Mo2CuNiAl8 (space group P4/mmm, No. 123) by GGA-PBEsol -> volume 17.2 Å³ per atom
GdPd9Tl2 (space group R-3m) by PBE+U -> volume 18.6 Å³ per atom
Cu2Sb (space group P4/nmm) by r²SCAN+SOC -> volume 16.2 Å³ per atom [expt.: volume 16.28 Å³/atom (diffraction)]
Ga4PBi2Sb (space group I-42m, No. 121), +3% uniaxial strain along [001] by PET-MAD-S 1.6 (machine-learned potential) -> volume 28.3 Å³ per atom
CuNi3In2 (space group P-6m2, No. 187) by GGA-PBEsol -> volume 15.4 Å³ per atom
Ga3AlN4 (space group Pm, No. 6), -2% biaxial strain in the (001) plane by GFN1-xTB (tight binding) -> volume 12.5 Å³ per atom
FeNiTe2 (space group P-3m1, No. 164), -2.4% biaxial strain in the (11-20) plane by GGA-PBEsol -> volume 16.7 Å³ per atom
SiGe (space group P6_3/mmc, No. 194) by GGA-PBEsol -> volume 17.8 Å³ per atom
IrCu3 (space group Cmmm, No. 65), at 4 GPa by MACE-MPA-0 (machine-learned potential) -> volume 12.7 Å³ per atom
tantalum phosphide (space group P-6m2, No. 187), at 2.5 GPa by GGA-PBEsol -> volume 15.3 Å³ per atom
CuFeV4O12 (space group C2, No. 5) by PBE+U -> volume 14.1 Å³ per atom
Li2PdSb (space group F-43m, No. 216) by r²SCAN -> volume 16.1 Å³ per atom
In6GeS (space group P-6m2, No. 187), at 1 GPa by GGA-PBE -> volume 30.8 Å³ per atom
Hf3ZrO8 (space group Amm2, No. 38), -2.4% uniaxial strain along [010] by GGA-PBEsol -> volume 10.8 Å³ per atom
WMoS2Se2 (space group P-6m2), -3% biaxial strain in the (0001) plane by GFN1-xTB (tight binding) (remark: doubtful: it relaxed to a cell whose proportions differ from the given one's by over 8%) -> volume 17.2 Å³ per atom
Ba2ZrSnO6 (space group Fm-3m, No. 225) by MACE-MPA-0+D3(BJ) (machine-learned potential) -> volume 14.7 Å³ per atom